Calculated properties

Cd3HgSe4 (space group Pm) was studied in DFT (r2SCAN), where its lattice constant a equals 7.104 Å, its lattice constant b equals 4.355 Å, its lattice constant c equals 7.531 Å, its density equals 6.084 g/cm³, its mean distance to the nearest neighbour equals 2.660 Å and its β of the conventional cell equals 90.01 °.
A nanosheet of Sb4SSeTe4 (uniaxially strained by -2% along a shortest lattice vector) was studied in DFT (r2SCAN), where its lattice constant a equals 4.090 Å, its lattice constant b equals 7.382 Å, its mean distance to the nearest neighbour equals 2.831 Å, its height between the outermost atoms equals 7.473 Å, its shortest distance from Te to its first shell of neighbours equals 2.878 Å and its longest distance from Te to its first shell of neighbours equals 3.336 Å.
C14H24CoN2O15As4 (space group C2/c) was studied in r²SCAN+rVV10 (remark: doubtful), where its lattice constant a equals 17.76 Å, its lattice constant b equals 17.85 Å and its lattice constant c equals 7.552 Å.
Ba2SrScO6 (space group Fm-3m) (under 8 GPa pressure) was studied in DFT (r2SCAN), where its lattice constant a equals 8.529 Å, its density equals 5.388 g/cm³, its mean distance to the nearest neighbour equals 2.235 Å, its shortest distance from Sc to its first shell of neighbours equals 2.008 Å, its longest distance from Sc to its first shell of neighbours equals 2.008 Å and its change in volume equals -8.598 %.
Within DFT (PBEsol), Pb3Zn2S2Te3 (space group Cm) is found to have a lattice constant a of 16.67 Å, a lattice constant b of 4.087 Å, a lattice constant c of 10.73 Å, a density of 6.736 g/cm³, a mean distance to the nearest neighbour of 2.628 Å and a β of the conventional cell of 126.0 °.
Within DFT (r2SCAN), CoZn6Pd (space group P4/mmm) (under 20 GPa pressure) is found to have a lattice constant a of 3.615 Å, a lattice constant c of 7.222 Å, a density of 9.809 g/cm³, a mean distance to the nearest neighbour of 2.512 Å, a shortest distance from Zn to its first shell of neighbours of 2.497 Å and a longest distance from Zn to its first shell of neighbours of 2.614 Å.
Au5Zn3 (space group P4/mmm) (under 20 GPa pressure) was studied in DFT (r2SCAN) (remark: doubtful), where its lattice constant a equals 3.077 Å, its lattice constant c equals 12.21 Å and its longest distance from Au to its first shell of neighbours equals 3.212 Å.
Co2Ni7 (space group P-31m) was studied in DFT (PBEsol), where its lattice constant a equals 4.238 Å, its lattice constant c equals 6.000 Å, its density equals 9.407 g/cm³ and its mean distance to the nearest neighbour equals 2.439 Å.
SnPtO4 (space group Cmmm) (biaxially strained by -1.5% in the (100) plane) was studied in DFT (r2SCAN), where its lattice constant a equals 6.575 Å, its lattice constant b equals 6.500 Å, its lattice constant c equals 3.150 Å, its density equals 9.320 g/cm³, its mean distance to the nearest neighbour equals 1.999 Å and its shortest distance from Pt to its first shell of neighbours equals 1.992 Å.
Fe2In3 (space group P-3m1) (biaxially strained by -1% in the (0001) plane) was studied in DFT (PBEsol), where its lattice constant a equals 4.390 Å, its lattice constant c equals 5.368 Å, its density equals 8.454 g/cm³, its mean distance to the nearest neighbour equals 2.574 Å, its shortest distance from In to its first shell of neighbours equals 2.569 Å and its longest distance from In to its first shell of neighbours equals 3.236 Å.
Within DFT (PBEsol), L21 MnCo2Si is found to have a lattice constant a of 5.558 Å, a density of 7.771 g/cm³, a mean distance to the nearest neighbour of 2.407 Å, a shortest distance from Si to its first shell of neighbours of 2.407 Å and a longest distance from Si to its first shell of neighbours of 2.407 Å. As measured, MnCo2Si (Fm-3m) has a = 5.67 Å (L21).
Pt4Ag2InGa (space group P4/mmm) (-1% biaxial strain in the (001) plane) was studied in DFT (r2SCAN), where its lattice constant a equals 2.915 Å, its lattice constant c equals 30.20 Å, its density equals 15.28 g/cm³, its mean distance to the nearest neighbour equals 2.749 Å, its shortest distance from Ag to its first shell of neighbours equals 2.876 Å and its longest distance from Ag to its first shell of neighbours equals 2.915 Å.
Within hybrid DFT (HSE06), Na2AgTlF6 (space group R3) (-2% biaxial strain in the (11-20) plane) is found to have a lattice constant a of 5.814 Å, a lattice constant c of 15.26 Å, a density of 5.162 g/cm³, a mean distance to the nearest neighbour of 2.207 Å, a shortest distance from Na to its first shell of neighbours of 2.242 Å and a longest distance from Na to its first shell of neighbours of 2.418 Å.
Within DFT (r2SCAN), In3Ga2AsSb4 (space group R3m) (biaxially strained by +0.5% in the (0001) plane) is found to have a lattice constant a of 4.477 Å, a lattice constant c of 54.53 Å, a density of 5.505 g/cm³, a mean distance to the nearest neighbour of 2.674 Å, a shortest distance from As to its first shell of neighbours of 2.464 Å and a longest distance from As to its first shell of neighbours of 2.709 Å.
Within DFT (PBEsol), Nb3Cr5C4 (space group P4mm) (FM state) is found to have a lattice constant a of 3.062 Å, a lattice constant c of 14.06 Å, a density of 7.390 g/cm³ and a mean distance to the nearest neighbour of 1.987 Å.
BaSr2CaZr2Ti2O12 (space group R3m) was studied in DFT (r2SCAN), where its lattice constant a equals 5.703 Å, its lattice constant c equals 28.31 Å, its density equals 5.140 g/cm³ and its mean distance to the nearest neighbour equals 2.108 Å.
CaNi4O8 (space group R-3m) was studied in DFT (r2SCAN), where its lattice constant a equals 5.665 Å, its lattice constant c equals 16.73 Å, its density equals 4.318 g/cm³ and its mean distance to the nearest neighbour equals 1.924 Å.
beta-Ag2MoO4 was studied in hybrid DFT (HSE06), where its lattice constant a equals 9.385 Å, its density equals 6.038 g/cm³ and its mean distance to the nearest neighbour equals 1.978 Å. Experimentally, Ag2MoO4 (Fd-3m) has a = 9.28 Å (H1_1 (spinel type), diffraction) and a density of 6.18 g/cm³.
Sr2Ta2O7 (space group Cmc21) (uniaxial strain ε = +0.75% along [010]) was studied in DFT (r2SCAN), where its lattice constant a equals 3.960 Å, its lattice constant b equals 27.56 Å, its lattice constant c equals 5.704 Å, its density equals 6.925 g/cm³, its mean distance to the nearest neighbour equals 2.047 Å and its shortest distance from O to its first shell of neighbours equals 1.868 Å. Measurements on Sr2Ta2O7 (Cmc21) find a = 3.94, b = 27.15, c = 5.692 Å (diffraction, on the paper's own axes).
HfPdSb (space group P-62m) was studied in DFT (r2SCAN), where its lattice constant a equals 6.980 Å, its lattice constant c equals 4.146 Å, its density equals 11.58 g/cm³, its mean distance to the nearest neighbour equals 2.725 Å, its shortest distance from Sb to its first shell of neighbours equals 2.626 Å and its longest distance from Sb to its first shell of neighbours equals 2.955 Å.
M-type LuTaO4 was studied in hybrid DFT (HSE06), where its lattice constant a equals 6.923 Å, its lattice constant b equals 10.88 Å, its lattice constant c equals 5.030 Å, its density equals 9.720 g/cm³, its mean distance to the nearest neighbour equals 1.955 Å and its β of the conventional cell equals 130.7 °. In the lab, LuTaO4 (phase not stated) shows a density of 9.75 g/cm³.
VFe2Pt2 (space group C2/m) was studied in DFT (PBEsol) (remark: doubtful), where its lattice constant a equals 8.328 Å, its lattice constant b equals 3.728 Å, its lattice constant c equals 5.931 Å, its density equals 13.97 g/cm³, its mean distance to the nearest neighbour equals 2.610 Å and its β of the conventional cell equals 134.5 °.
Within DFT (r2SCAN), Hf3ZrC3N (space group Amm2) is found to have a lattice constant a of 3.270 Å, a lattice constant b of 6.541 Å, a lattice constant c of 9.248 Å, a density of 11.36 g/cm³ and a mean distance to the nearest neighbour of 2.301 Å.
Within DFT (r2SCAN), Y4In2O (space group P21/m) (biaxially strained by -1% in the (001) plane) is found to have a lattice constant a of 6.299 Å, a lattice constant b of 6.789 Å, a lattice constant c of 9.076 Å, a density of 5.460 g/cm³, a mean distance to the nearest neighbour of 2.471 Å and a shortest distance from Y to its first shell of neighbours of 2.204 Å.